Computed values

When zinc silicon nitride (ZnSiN₂) (P-6m2) is calculated with rev-vdW-DF2, the calculated density is 4.149 g/cm3, the ⟨dNN⟩ is 1.834 Å, the unit-cell parameter a is 3.177 Å, the c lattice constant is 5.562 Å and the mean distance between the silicon site and the 3 closest atoms is 1.834 Å.
We ran DFT (r2SCAN) on a nanosheet of HfSeTe (+6% in-plane biaxial strain) and found that its strain energy Es is 69.37 meV/atom and its mean in-plane 2D stress (positive = tensile) is 3.772 N/m.
We ran PET-OMAD-S (machine-learned potential) on SnPbSeTe (P4/mmm) and found that its average volume per atom is 30 Å3/atom.
Measurements on TiO2 (anatase, I41/amd) at ambient pressure find a smallest direct gap of 3.5 eV. When titania (TiO₂) (Fd-3m) (external pressure of 4.5 GPa) is calculated with PBE0, the theoretical direct band gap is 5.805 eV.
We ran DFT-PBE on PtTi₂ (Immm) and found that its theoretical E_gap is 0.0 eV.
We ran DFT-PBE on YSc₃AlInAs₆ (Pmm2) (remark: doubtful: it includes the strain energy of another functional's geometry) and found that its ΔHf is -0.9 eV per atom.
When GeSiN₂O (Cc) is calculated with DFT-PBEsol, the average volume per atom is 13 Å3/atom.
When Ca₃Ag₃PSb₂ (P-6) is calculated with DFT-PBEsol, the bulk modulus is 66 GPa.
We ran DFT (LDA) on Pt2SSeTe2 (Pm) (+2% biaxial strain in the (001) plane, other dimensions held) and found that its theoretical E_gap is 0.0 eV.
When TaCo2Al (P4/mmm) is calculated with SevenNet-0 (machine-learned potential) (remark: without LO-TO splitting), the highest optical phonon frequency at Γ is 244 cm⁻¹.
Measurements on InP (F-43m) find a volume of 25.03 Å³/atom (diffraction). When zinc-blende InP (F-43m) is calculated with PBEsol+D3(BJ), the average volume per atom is 25 Å3/atom.
Experiment gives GaAs (F-43m) a highest zone-centre phonon of 268.2 cm⁻¹ (far-infrared ellipsometry). When gallium(III) arsenide (GaAs) is calculated with DFT-PBE (remark: without LO-TO splitting), the highest optical phonon frequency at Γ is 252 cm⁻¹.
We ran DFT-PBEsol on TaNbP₂ (Pc) ((001) plane strained biaxially by -1%) and found that its largest Ta–ligand distance in the first coordination shell is 2.512 Å and its strain perpendicular to the (001) plane is 0.957 %.
When ZrPtAs₂Br₂ (Pm) is calculated with rVV10, the mean radius of the first coordination shell around the arsenic site is 2.550 Å.
When a nanosheet of Sb₂SeTe₂ (uniaxial strain of -1% parallel to the shortest primitive vector) is calculated with DFT-PBEsol, the ⟨dNN⟩ is 2.929 Å, the thickness excluding van der Waals radii is 7.251 Å, the minimum distance from Sb to its nearest neighbors is 2.794 Å, the largest Sb–ligand distance in the first coordination shell is 3.130 Å and the resulting in-plane strain in the transverse direction is 0.280 %.
We ran HSE06@PBE on a nanosheet of Cd₃Pb₂SiCl₁₈ and found that its theoretical direct band gap is 2.706 eV.